Calculated properties

When a magnesium atom occupying a silver lattice site (Mg_Ag) (next to 8 Ag, 2 Au and 2 Sn) in SnInAg9Au (space group Pm, No. 6) (site fraction 1/18) is calculated with GGA-PBEsol, the lattice constant a is 5.814 Å, the lattice constant b is 4.149 Å, the lattice constant c is 9.176 Å, the mean distance from the doped site to its 12 nearest neighbours is 2.920 Å and the change in volume per atom is 0.370 %.

We ran GGA-PBE on CdIn (space group Cmmm) and found that its lattice constant a is 4.451 Å, its lattice constant b is 14.08 Å, its lattice constant c is 4.785 Å, its density is 7.552 g/cm³, its mean distance to the nearest neighbour is 3.212 Å and its shortest distance between two atoms is 3.183 Å.

We ran GGA-PBE on a titanium atom occupying a vanadium lattice site (Ti_V) in C15 V2Hf (site fraction 1/16) and found that its lattice constant a is 7.349 Å, its mean distance from the doped site to its 6 nearest neighbours is 2.731 Å and its change in volume per atom is 1.227 %.

When Hf substituting for Ti in C54 TiSi2 (space group Fddd) (1 in 12) is calculated with GGA-PBE, the lattice constant a is 4.826 Å, the lattice constant b is 8.296 Å, the lattice constant c is 8.598 Å, the mean distance from the doped site to its 10 nearest neighbours is 2.741 Å and the change in volume per atom is 1.301 %.

When Hf5NbN6 (space group C2/m) is calculated with GGA-PBEsol, the lattice constant a is 10.01 Å, the lattice constant b is 4.480 Å, the lattice constant c is 6.341 Å, the density is 13.17 g/cm³, the mean distance to the nearest neighbour is 2.218 Å and the β of the conventional cell is 108.5 °.

We ran GGA-PBEsol on AlPbS2F (space group P4/mmm, No. 123) and found that its lattice constant a is 4.788 Å and its lattice constant c is 3.762 Å.

We ran GGA-PBE on Zr3GeO8 (space group I-42m, No. 121) and found that its lattice constant a is 5.048 Å and its lattice constant c is 10.59 Å. As measured, it has a = 5.005, c = 10.452 Å (diffraction).

When a chlorine atom occupying a sulfur lattice site (Cl_S) (next to 3 Ta) in TaNbS2Se2 (space group P3m1, No. 156) (site fraction 1/8) is calculated with PBE+D3(BJ), the lattice constant a is 3.361 Å, the lattice constant c is 12.37 Å, the mean distance from the doped site to its 3 nearest neighbours is 2.585 Å and the change in volume per atom is 0.573 %.

When BiHg2Li (space group Fm-3m, No. 225) is calculated with GGA-PBEsol, the lattice constant a is 7.238 Å.

We ran GGA-PBE on a phosphorus atom occupying a sulfur lattice site (P_S) in ScLiS2 (space group R-3m, No. 166) (site fraction 1/14) and found that its lattice constant a is 3.702 Å, its lattice constant c is 18.22 Å, its mean distance from the doped site to its 6 nearest neighbours is 2.621 Å and its change in volume per atom is 0.139 %.

When Ni2Ir3RuSi3 (space group P3m1, No. 156) is calculated with r²SCAN, the lattice constant a is 3.853 Å and the lattice constant c is 9.963 Å.

We ran GGA-PBE on a sheet of Hf2Zr2Se3S5 and found that its lattice constant a is 7.420 Å, its lattice constant b is 12.84 Å, its mean distance to the nearest neighbour is 2.584 Å, its height between the outermost atoms is 3.256 Å and its mean distance from S to its 3 nearest neighbours is 2.564 Å.

When a niobium atom occupying a tungsten lattice site (Nb_W) (next to 8 Al and 4 Cu) in Al4CuNiW2 (space group P4/mmm, No. 123) (Nb doping level: 12.5%) is calculated with GGA-PBEsol, the lattice constant a is 3.820 Å, the lattice constant c is 7.668 Å, the mean distance from the doped site to its 12 nearest neighbours is 2.748 Å and the change in volume per atom is 0.713 %.

We ran GGA-PBEsol on a manganese atom occupying an indium lattice site (Mn_In) in InN (space group F-43m, No. 216) (site fraction 1/16) and found that its lattice constant a is 4.958 Å, its mean distance from the doped site to its 4 nearest neighbours is 1.937 Å and its change in volume per atom is -1.842 %.

When MnP-type NiSi is calculated with GGA-PBEsol, the lattice constant a is 5.140 Å, the lattice constant b is 3.314 Å, the lattice constant c is 5.550 Å, the density is 6.096 g/cm³, the mean distance to the nearest neighbour is 2.266 Å and the shortest distance between two atoms is 2.266 Å. When it is measured, a = 5.182, b = 3.334, c = 5.619 Å (powder X-ray diffraction, on the paper's own axes) and the density is 5.97 g/cm³ (orthorhombic, calculated from X-ray lattice constants).

We ran GGA-PBE on a carbon atom occupying a nitrogen lattice site (C_N) in WC-type VN (space group P-6m2, No. 187) (C doping level: 5.56%) and found that its lattice constant a is 2.744 Å, its lattice constant c is 2.646 Å, its mean distance from the doped site to its 6 nearest neighbours is 2.067 Å and its change in volume per atom is 0.371 %.